Simulation summary

Calculations on InGeP (R3m, rhombohedral) with r²SCAN+D3(BJ) (remark: doubtful: it includes the strain energy of another functional's geometry) yield an E<sub>f</sub> of 0.1 eV/atom.

Calculations on Mg<sub>5</sub>Pd<sub>4</sub>Ni (P4/mmm, tetragonal) with HSE06 (remark: doubtful: it includes the strain energy of another functional's geometry) yield an E<sub>f</sub> of -0.7 eV/atom.

Calculations on Zr<sub>3</sub>Co<sub>3</sub>Zn<sub>2</sub>Hg (Amm2, orthorhombic) (Pm ordered phase, 50% dissimilar pairs) with PBEsol yield an E<sub>f</sub> of -0.3 eV/atom.

With PET-OMat-S (machine-learned potential), we obtain for TiMo2S6 (P-31m) (remark: doubtful: it includes the strain energy of another functional's geometry) an E<sub>f</sub> of -0.8 eV/atom.

With rev-vdW-DF2, we obtain for Pt<sub>4</sub>In<sub>3</sub>Al (I4/mmm, tetragonal) (remark: doubtful: it includes the strain energy of another functional's geometry) an E<sub>f</sub> of -0.4 eV/atom.

With HSE06, we obtain for NaGe<sub>6</sub> (Cmcm, orthorhombic) an E<sub>f</sub> of 0.0 eV/atom.

Calculations on IrPtCuAl6 (P4mm) with MACE-MPA-0 (machine-learned potential) yield an E<sub>f</sub> of -0.5 eV/atom.

Calculations on Ir<sub>3</sub>Pd<sub>5</sub> (C2/c, monoclinic) with r²SCAN yield an E<sub>f</sub> of 0.2 eV/atom.

Calculations on MgLaAgGa<sub>2</sub> (I-4m2, tetragonal) with r²SCAN-L yield an E<sub>f</sub> of -0.5 eV/atom.

Calculations on MoPtPdCu (F-43m, cubic) with r²SCAN yield an E<sub>f</sub> of 0.1 eV/atom.

With PBE+U, we obtain for SrLa<sub>2</sub>FeO<sub>5</sub> (I4/mcm, tetragonal) an E<sub>f</sub> of -3.1 eV/atom.

With r²SCAN+SOC, we obtain for Pd2AuTe6 (P-31c) (remark: doubtful: it includes the strain energy of another functional's geometry) an E<sub>f</sub> of -0.2 eV/atom.

With r²SCAN, we obtain for Pb<sub>3</sub>Hg<sub>3</sub>S<sub>2</sub>Te<sub>4</sub> (P4mm, tetragonal) an E<sub>f</sub> of -0.3 eV/atom.

With rVV10, we obtain for P2Se3S (Cm) an E<sub>f</sub> of 0.0 eV/atom.

Calculations on Hf<sub>2</sub>ZrS<sub>3</sub>Te<sub>3</sub> (P3m1, trigonal) with r²SCAN+rVV10 yield an E<sub>f</sub> of -1.4 eV/atom.

With r²SCAN, we obtain for Fe3Ag5CoNi (Pm) (remark: doubtful: it includes the strain energy of another functional's geometry) an E<sub>f</sub> of 0.4 eV/atom.

Calculations on CoAu<sub>3</sub>Ta<sub>4</sub> (P-3m1, trigonal) with LDA yield an E<sub>f</sub> of 0.4 eV/atom.

With LDA, we obtain for tantalum disulphide (P-6m2, hexagonal) (remark: doubtful: it includes the strain energy of another functional's geometry) an E<sub>f</sub> of -1.2 eV/atom. When TaS2 (P63/mmc) is measured, the formation enthalpy is -354 kJ/mol, or -1.223 eV/atom (powder, Kubaschewski's thermochemical tables).

With r²SCAN, we obtain for Pb<sub>2</sub>HgSe<sub>3</sub> (Immm, orthorhombic) an E<sub>f</sub> of -0.5 eV/atom.

Calculations on Cs2Rb2AuBr2Cl (P2/m) with r²SCAN yield an E<sub>f</sub> of -1.7 eV/atom.

Calculations on H3CdSBr3 (P1) with PET-MAD-S 1.6+D3(BJ) (machine-learned potential) yield an E<sub>f</sub> of -0.6 eV/atom.

Calculations on NiSn<sub>2</sub>Bi (P2<sub>1</sub>/m, monoclinic) with r²SCAN (remark: doubtful: it includes the strain energy of another functional's geometry) yield an E<sub>f</sub> of 0.1 eV/atom.

Calculations on Pt<sub>4</sub>Ru<sub>5</sub> (I4/mmm, tetragonal) with PET-OMat-S (machine-learned potential) yield an E<sub>f</sub> of 0.0 eV/atom.

Calculations on C<sub>7</sub>H<sub>3</sub>F<sub>2</sub>P (P2<sub>1</sub>/m, monoclinic) with LDA (remark: doubtful: it includes the strain energy of another functional's geometry) yield an E<sub>f</sub> of -0.1 eV/atom.

With N12, we obtain for CdHg<sub>3</sub>S<sub>3</sub>Te (R3m, rhombohedral) an E<sub>f</sub> of -0.2 eV/atom.

Calculations on VSi<sub>2</sub>C<sub>3</sub> (Cm, monoclinic) with r²SCAN yield an E<sub>f</sub> of -0.1 eV/atom.

Calculations on Mg<sub>2</sub>Nb<sub>2</sub>O<sub>7</sub> (C2/m, monoclinic) with WC (remark: doubtful: it includes the strain energy of another functional's geometry) yield an E<sub>f</sub> of -2.7 eV/atom.

With LDA, we obtain for Ga3B3As4Sb2 (P3m1) (remark: doubtful: it includes the strain energy of another functional's geometry) an E<sub>f</sub> of 0.1 eV/atom.

Calculations on Pb4CdSe2Te3 (R3m) with LDA (remark: doubtful: it includes the strain energy of another functional's geometry) yield an E<sub>f</sub> of -0.2 eV/atom.

With r²SCAN, we obtain for La<sub>5</sub>N<sub>4</sub>As (Immm, orthorhombic) an E<sub>f</sub> of -1.5 eV/atom.

Calculations on EuCo<sub>4</sub>P<sub>3</sub> (P4/mmm, tetragonal) with HSE06 (remark: doubtful: it includes the strain energy of another functional's geometry) yield an E<sub>f</sub> of -0.5 eV/atom.

With r²SCAN, we obtain for SrHfGe<sub>2</sub>O<sub>6</sub> (F-43m, cubic) an E<sub>f</sub> of -2.4 eV/atom.